Computed values

MgAl2SnO6 (R32), at 8 GPa by rigid-ion Morse (force field) → volume 9.2 Å³/atom
Co3Ag3In2Bi2 (Pmm2) by r2SCAN meta-GGA → net moment 0.28 μB/atom
bunsenite (NiO) by rev-vdW-DF2 (remark: not the ground state) → volume 8.9 Å³/atom; vs experiment: volume = 9.12 Å³/atom (diffraction)
Sn6Ni2Co (I4/mmm, No. 139) by SevenNet-0 (machine-learned potential) → bulk modulus 83 GPa
β-tridymite SiO2 (P6_3/mmc, No. 194), +1.6% biaxial strain parallel to (10-10), zero out-of-plane strain by GGA-PBE (remark: doubtful) → hole mass (harmonic mean over directions) 1.516 m_e
NiTiSi2 (P4/mmm, No. 123) by GGA-PBEsol → density of states within about 0.2 eV of the Fermi level 0.478 states/eV per atom, mean Fermi velocity 4.068 10⁵ m/s, shear modulus (Hill average) 51.72 GPa, Young's modulus (Hill average) 141.0 GPa, elastic constant C11 215.1 GPa, elastic constant C12 178.3 GPa
B2 GaNi (Pm-3m, No. 221) by GGA-PBE → volume 12.5 Å³/atom; vs experiment: volume = 12.09 Å³/atom (diffraction)
Bi2Zn3 (Pn-3m, No. 224) by SevenNet-0 (machine-learned potential) → energy of formation 0.24 eV/atom
B2NP (P3m1, No. 156), under an applied pressure of 6 GPa by DFT-LDA → density of states within about 0.4 eV of the Fermi level 0.227 states/eV per atom
cubic CoLaO3 by r2SCAN meta-GGA (remark: doubtful) → largest spin moment on one atom 1.427 μB
GaTaP (P-62m, No. 189), under uniaxial strain of +1.5% in the [0001] direction by WC → density of states within about 0.2 eV of the Fermi level 0.484 states/eV per atom
Rb6ClBr5 (C2/m, No. 12), +1% isotropic strain within the (100) plane by HSE06@PBE → theoretical smallest direct gap 5.223 eV
Ni3Mg3As4 (P-43m, No. 215) by GGA-PBEsol → volume 18.0 Å³/atom
YGaN2 (P-3m1) by GGA-PBE → mean electron mass 0.24 m_e
MoZrSeTe3 (P3m1, No. 156) by rev-vdW-DF2 → density of states within about 0.2 eV of the Fermi level 0.313 states/eV per atom
SnTi2SrO6 (P4/mmm, No. 123) by mBJ → theoretical smallest direct gap 2.002 eV